crystal & space group & system & method & remark & result & experimental value \\
\hline
AgHgSI & Pmma & - & r²SCAN & - & lattice parameter a 10.29 Å; length of lattice vector b 4.656 Å; c 9.974 Å & a = 10.159, b = 4.648, c = 9.849 Å (on the paper's own axes) \\
HfGeS & P4/nmm & - & HSE & - & density of electronic states g(E) within roughly 0.2 eV on either side of the Fermi level 0.136 states/eV per atom & - \\
Cu2Sb3 & R-3c & (10-11) surface, 14.0 Å film & r²SCAN & - & WF 4.53 eV & - \\
rhombohedral KO3I & R3m & (11-20) surface, 6.2 Å film & GGA-PBEsol & - & E_vac − E_VBM 6.17 eV & - \\
ordered Hf0.25Zr0.75Zn2 & P3m1 & neutral Zr vacancy defect (next to 3 Hf, 12 Zn and 1 Zr), 36-site supercell & HSE & - & density of electronic states g(E) within roughly 0.4 eV on either side of the Fermi level 0.688 states/eV per atom & - \\
dizirconium silicide & I4/mcm & - & r²SCAN+SOC & - & density of electronic states g(E) within roughly 0.4 eV on either side of the Fermi level 0.522 states/eV per atom & - \\
cerium rhodium germanide (CeRh2Ge2) & I4/mmm & - & r²SCAN & doubtful & degree of spin polarisation around E_F 31.57 %; maximum local spin moment 0.801 μ_B & ordered moment 2.15 μB (for Ce) \\
Ba3NiN2O & P4/mmm & P dopant on an O site, substituted fraction x = 1/4 & GGA-PBEsol & doubtful: the moment doesn't fit the electron count, so bands are partly filled on this k-mesh & density of electronic states g(E) within roughly 0.4 eV on either side of the Fermi level 0.364 states/eV per atom; degree of spin polarisation around E_F 26.98 %; total magnetic moment per cell 6.751 μ_B; maximum local spin moment 0.827 μ_B & - \\
manganese iron silicide (MnFe2Si) & Fm-3m & Ru dopant on a Fe site, substituted fraction x = 1/16 & r²SCAN & doubtful & ΔE_sub -1.02 eV & - \\
β-arsenic telluride & R-3m & isolated sheet, 3-layer-thick film & MS2 & - & electron effective mass m* 0.06 m0 & - \\
LaCu2Bi2S2O4 & I4/mmm & neutral Cu-on-S antisite, 33-atom cell, from the pure elements & MS-PBEl & doubtful: it includes the strain energy of another functional's geometry & E_form 1.96 eV & - \\
intermetallic Ca2Mg5Y & I4/mmm & (100) facet, 13.3-Å-thick slab & MGGAC & doubtful & density of electronic states g(E) within roughly 0.2 eV on either side of the Fermi level 0.562 states/eV per atom & - \\
ordered Hf0.5Zr0.5I2Cl & C2 & - & r²SCAN+D3(BJ) & - & average distance from I to its 2 nearest neighbors 2.884 Å & - \\
La2IrRhB2N2 & P-4m2 & (001) facet, 22.5-Å-thick slab & rev-vdW-DF2 & - & density of electronic states g(E) within roughly 0.2 eV on either side of the Fermi level 0.248 states/eV per atom & - \\
ordered In0.125Ga0.875As0.375Sb0.625 & Pm & neutral Sb vacancy defect (site 2 of 5), 32 atoms per supercell, pure elements as reference & HSE & doubtful: it includes the strain energy of another functional's geometry & E_form 2.64 eV & - \\
NpN & Fm-3m & - & HSE & doubtful: the cells may be in different spin or electronic states, so their differences needn't come from the stated change & net spin moment 1.73 μ_B/atom & saturation moment per atom 0.7 μB (NaCl type, extrapolated to 0 K) \\
sodium lanthanum thallium sulfide (NaLa2TlS4) & P2/m & - & GGA-PBEsol & - & bulk modulus 44 GPa & - \\
cubic perovskite BaNbO3 & - & Cd dopant on a Nb site, substituted fraction x = 1/8 & WC & - & density of electronic states g(E) within roughly 0.4 eV on either side of the Fermi level 0.277 states/eV per atom & - \\
ordered In0.25Ga0.75P0.5Sb0.5 & C2 & - & r²SCAN & - & lattice parameter a 13.04 Å; length of lattice vector b 5.906 Å; c 5.915 Å & - \\
intermetallic Y2Fe3Al & P6_3/mmc & - & vdW-DF2 & - & density of electronic states g(E) within roughly 0.4 eV on either side of the Fermi level 1.123 states/eV per atom; degree of spin polarisation around E_F -31.27 %; maximum local spin moment 1.704 μ_B & - \\
intermetallic Y6In5Ga & Cmmm & (100) facet, 7.8-Å-thick slab & HSEsol & - & computed VBM–CBM gap 0.00 eV & - \\
palladium phosphide sulfide & P2_13 & (001) facet, 8.7-Å-thick slab & DFT-LDA & - & WF 5.43 eV & - \\
Ruddlesden-Popper Ba2ZrO4 & I4/mmm & - & HSE & - & computed largest spacing between adjacent energy levels near the Fermi level 4.621 eV; computed E_LUMO − E_HOMO 4.621 eV & - \\
HfZrCSi & P4/mmm & - & SevenNet-0 (machine-learned potential) & - & formation energy from the elements -0.33 eV/atom & - \\
intermetallic TaMn4Rh & F-43m & Ti dopant on a Mn site, substituted fraction x = 1/16 & r²SCAN & doubtful: the average over energy may be far from the value at the Fermi level itself, and can even change the other way & density of electronic states g(E) within roughly 0.4 eV on either side of the Fermi level 1.126 states/eV per atom & - \\
terbium iridium germanide (TbIr2Ge2) & - & film with its surfaces parallel to the (100) planes, approximately 8 Å thick, with Pt on the outermost Ir sites & GGA-PBEsol & - & density of electronic states g(E) within roughly 0.2 eV on either side of the Fermi level 1.877 states/eV per atom; degree of spin polarisation around E_F -67.86 %; maximum local spin moment 5.818 μ_B & - \\
calcium platinum phosphide (CaPtP) & Pmc2_1 & neutral Pt vacancy defect (site 1 of 2), 24 atoms per supercell, pure elements as reference & GGA-PBEsol & - & E_form 2.48 eV & - \\
cadmium tantalum niobium oxide (CdTaNbO6) & Cm & - & DFT-LDA & doubtful & electron effective mass m* 1.34 m0 & - \\
MgMn2F6 & R-3 & - & r²SCAN & - & computed VBM–CBM gap 3.14 eV & - \\
intermetallic Ta4Nb3 & R-3m & - & r²SCAN & - & lattice parameter a 4.675 Å; c 20.00 Å & - \\
vanadium molybdenum oxide (V2MoO6) & P4_2/mnm & (001) facet, 16.5-Å-thick slab & HSEsol & doubtful: it includes the strain energy of another functional's geometry & surface formation energy -0.72 J m⁻² & - \\
ordered Zr0.5Ti0.5TaN2 & Pmm2 & Pb dopant on a Ti site, substituted fraction x = 1/4 & HSE & - & ΔE_sub 7.64 eV & - \\